BaLaCuTe₃ (Pnma, No. 62) / r2SCAN+rVV10 / volume: 33 Å³/atom; vs measured: volume 32.60 Å³/atom (diffraction)
X2-scandium oxyorthosilicate / PBE0 / low-frequency dielectric constant: 13
Ni6Al2B (Fm-3m) / r2SCAN, quasi-harmonic to first order / mean linear thermal expansion coefficient at 300 K from r2SCAN: 9.9 10⁻⁶/K / mean αL (r²SCAN, 300–1000 K): 11.0 10⁻⁶/K / mode-averaged Grüneisen parameter at 300 K calculated with the r²SCAN functional: 1.77 / constant-volume thermal pressure coefficient at 300 K from the r2SCAN functional: 5.95 MPa/K
NaAsTeO₆ (P-31c, No. 163), temperature: 300 / HSE / lattice thermal conductivity along the c axis at 300 K (BTE, HSE06): 1.28 W/(m·K)
wurtzstannite copper cadmium germanium sulfide / r2SCANh, of the electrons alone, at long wavelengths / birefringence Δn: 0.094 / optical index n: 2.609
Lu₃Pt₂Ga₉ (Immm, No. 71) / r²SCAN / bulk modulus K: 102 GPa
La₄P₃Br (R-3m, No. 166) / r2SCAN with the coupling to phonons / γ (r2SCAN): 12.40 mJ/(mol K²)
Li4Sm3Ge4 (Immm) / r²SCAN / intraband plasma energy at the r2SCAN level: 2.77 eV / r2SCAN square-wire resistivity ρ (w = 8 nm, T = 300 K): 43.9 uOhm cm / phonon-limited resistivity at 77 K from the Ziman formula (r2SCAN): 6.61 uOhm cm / electron transport lifetime τtr at 300 K (Drude model, r2SCAN): 16.0 fs / temperature coefficient of resistivity (TCR) due to electron-phonon scattering at 300 K, calculated with r2SCAN: 0.366 % per K / electrical resistivity anisotropy ratio (max/min): 2.25
brownmillerite-type Sr₂In₂O₅ / r2SCANh / calculated minimum direct energy gap: 2.21 eV / calculated Eg (with SOC): 2.21 eV / calculated density: 5.78 g/cm³ / decomposition energy ΔEd (compound minus competing phases): 45 meV/atom
Pb₃GeO₅ (P2₁, No. 4) / Boltzmann equation in r2SCAN / Wigner coherence term as a fraction of the total lattice thermal conductivity at 300 K (r2SCAN, Boltzmann transport): 33.63 % / ratio of the largest to the smallest principal lattice thermal conductivity at 300 K calculated with r2SCAN: 1.29 / smallest principal value of the lattice thermal conductivity tensor at 300 K calculated with the r²SCAN functional: 0.78 W/(m·K) / mode-averaged phonon linewidth normalized by frequency at 300 K with the r2SCAN meta-GGA: 6.5 % / average lattice thermal conductivity at 300 K from the Boltzmann transport equation with r2SCAN: 0.88 W/(m·K)
Mg2SnGeN4 (Pc), (210) surface / r²SCAN (remark: may be polar) / specific surface energy: 1.8 J/m^2
InAlO₃ (P6₃/mmc, No. 194) / r²SCAN / high-frequency dielectric constant ε∞ (r2SCAN): 3.63
CaIrSn (Pnma, No. 62) / r²SCAN / volume: 22 Å³/atom
CuZn₂GaS₄ (I-42m, No. 121) / r²SCAN / highest piezoelectric coupling k² for thickness-longitudinal vibration: 0.1 % / maximum longitudinal piezoelectric strain coefficient: 1.3 pC/N / highest longitudinal piezoelectric stress constant: 0.13 C/m2 / max. clamped-film piezoelectric constant e31,f: 0.12 C/m2 / highest longitudinal piezoelectric g constant: 16.1 mV m/N / (e31,f²/ε)_max: 0.2 GPa
B3 beryllium selenide / HSE / formation energy per atom: -0.9 eV/atom
Li₂ZrN₂ (lithium zirconium nitride) (P-3m1, No. 164) / HSE / calculated minimum direct energy gap: 3.59 eV / calculated Eg (with SOC): 2.80 eV / calculated density: 4.42 g/cm³ / decomposition energy ΔEd (compound minus competing phases): -115 meV/atom
kesterite-type Cu₂ZnSiTe₄, temperature: 300 / r²SCAN / lattice thermal conductivity along the most conductive direction at 300 K (BTE, r2SCAN): 7.78 W/(m·K) / average lattice thermal conductivity κL at 300 K without isotope scattering (Boltzmann transport equation, r2SCAN): 7.95 W/(m·K) / Γ_4ph/Γ_total of heat-carrying phonons (r2SCAN, 300 K): 13.6 % / phonon mean-free-path at a normalised accumulated thermal conductivity of 0.5 at 300 K (Peierls–Boltzmann equation, r²SCAN): 127.2 nm / lattice thermal conductivity along the a axis at 300 K from the Boltzmann transport equation with r2SCAN: 7.78 W/(m·K) / lattice contribution to the thermal conductivity along b at 300 K (Boltzmann transport, r2SCAN meta-GGA): 7.78 W/(m·K)
BaAlGeF (P4/nmm, No. 129) / r2SCAN+rVV10 / formation energy per atom: -1.9 eV/atom
Mn₃Si (trimanganese silicide) (Fm-3m, No. 225) / r2SCAN, from the optical spectrum / conduction-electron plasma energy: 3.15 eV
Pd₅P (C2/m, No. 12) / r²SCAN / electrical resistivity of a square nanowire 8 nm wide at 300 K (r2SCAN, with any SOC correction): 30.3 uOhm cm / electron Drude lifetime τD at T = 300 K from r2SCAN, with spin–orbit correction if any: 12.8 fs / r2SCAN Ziman electron-phonon resistivity at 77 K, SOC-corrected where applicable: 3.76 uOhm cm / Drude plasma frequency from r2SCAN, SOC-corrected where applicable: 4.45 eV / relative increase in electron-phonon resistivity with temperature at 300 K in r²SCAN (spin-orbit correction included, if any): 0.352 % per K / maximum-to-minimum directional resistivity ratio from r2SCAN with any spin-orbit coupling correction: 1.24
Cu₂CdSiTe₂S₂ (C2, No. 5) / r²SCAN / lattice thermal conductivity along the most conductive direction at 300 K (BTE, r2SCAN): 3.89 W/(m·K)
SrAuAs (P6₃/mmc, No. 194), start: PBEsol / G0W0 from PBEsol / PBEsol+G0W0 quasiparticle lifetime of electrons 2 eV above the Fermi level: 13.9 fs / electron inelastic mean free path at 2 eV (G0W0 on top of PBEsol): 7.6 nm / hole lifetime at 2 eV (G0W0 on PBEsol): 12.6 fs / hole inelastic mean free path at 2 eV (G0W0 on top of PBEsol): 6.9 nm / electron inelastic mean free path at 5 eV (G0W0 on top of PBEsol): 1.5 nm
PbTi3N2 (P63/mmc) / r²SCAN / calculated density: 7.96 g/cm³ / decomposition energy ΔEd (compound minus competing phases): 106 meV/atom / cohesive energy of the solid: 5.69 eV/atom / total density of states (TDOS) at EF: 0.72 per eV per atom
Zn₃InAlO₆ (R3m, No. 160), (11-20) facet / r²SCAN / specific surface energy: 1.2 J/m^2
La₁₀Bi₈O₂₇ (P1, No. 1) / r²SCAN / formation energy per atom: -2.7 eV/atom
Pd₃Ag₅ (Cmmm, No. 65) / r2SCAN+rVV10 / principal plasma energy ratio ħω_p,mid/ħω_p,max: 0.99 / solar absorptance αs (flat surface): 35 % / visible light transmission (VLT) at 10 nm film thickness: 34 % / −ε′/ε″ (633 nm): 0.43 / reflectivity at 633 nm: 58 % / reflectance difference between polarizations at 633 nm: 2 points
Mg₂Al₃B₁₀ (P6/mmm, No. 191), (10-15) facet / r²SCAN / vacuum work function: 4.0 eV
La₂InGe₂ (P4/mbm, No. 127), (210) facet / r2SCAN+rVV10 / specific surface energy: 1.0 J/m^2
Cu2MnAlSe4 (I-4), (102) surface / r²SCAN / specific surface energy: 0.5 J/m^2
Sc7Cu2Te2 (Imm2) / HSE / calculated band gap: 0.0 eV
LuCuIn (P-62m, No. 189) / r2SCAN+rVV10 / volume: 20 Å³/atom
GdTe₃ (gadolinium tritelluride) (Cmcm, No. 63) / r2SCAN+rVV10 / volume: 30 Å³/atom